According to PET-OMat-S (machine-learned potential), CoNi2B3 (space group C2/m) has a Debye temperature (elastic) of 666.7 K.

At the AM05 level, Zn2SeTe (space group P3m1) shows a Debye temperature (elastic) of 235.8 K.

Experiment gives BP (F-43m) a Debye temperature of 985 K. According to DFT (LDA), wurtzite BP has a Debye temperature (elastic) of 1081 K.

According to r2SCAN+D3(BJ), ZrSe2 (space group P2_1/c) has a Debye temperature (elastic) of 282.1 K.

According to DFT (LDA), CaHgOS (space group P6_3mc) has a Debye temperature (elastic) of 220.2 K.

At the DFT-PBEsol level, LiPTeO6 (space group Imma) shows a Debye temperature (elastic) of 748.0 K.

Experiment gives ZnSe (F-43m) a Debye temperature of 276 K. At the DFT-r2SCAN level, wurtzite ZnSe (space group P6_3mc) shows a Debye temperature (elastic) of 280.4 K.

According to DFT (LDA), GaAlPN (space group Pmm2) has a Debye temperature (elastic) of 550.5 K.

According to DFT (LDA), InGaAsSb (space group Pmm2) has a Debye temperature (elastic) of 250.6 K.

In experiments on Sn (I41/amd) at ambient pressure, the Debye temperature is 200 K (low-temperature value). At the DFT-PBE level, Sn (space group Immm) (at a pressure of 1 GPa) shows a Debye temperature (elastic) of 110.1 K.

Experimentally, NiF2 (P42/mnm) has a Debye temperature of 459 K (single crystal, from elastic constants). According to DFT-PBEsol, rutile NiF2 (remark: doubtful) has a Debye temperature (elastic) of 357.0 K.

At the DFT-PBEsol level, PbCdSSe (space group R3m) shows a Debye temperature (elastic) of 215.2 K.

According to MACE-MPA-0 (machine-learned potential), FeTaO4 (space group F222) has a Debye temperature (elastic) of 440.8 K.

At the DFT-PBE level, Pb6S3SeTe2 (space group C2/m) shows a Debye temperature (elastic) of 196.9 K.

According to DFT (LDA), HfSe2 (space group Pa-3) has a Debye temperature (elastic) of 244.7 K.

According to PET-OMAD-S (machine-learned potential), InAl7P5As3 (space group Cm) has a Debye temperature (elastic) of 404.2 K.